Within DFT (PBEsol), TiRhCoTl [F-43m] is found to have a calculated energy band gap of 0.00 eV.
orthorhombic CaZrO3 [Pnma] was studied in rigid-ion Morse (force field), where its V/N equals 12.9 Å³/atom. When CaZrO3 (Pnma) is measured, the volume is 12.87 Å³/atom (diffraction).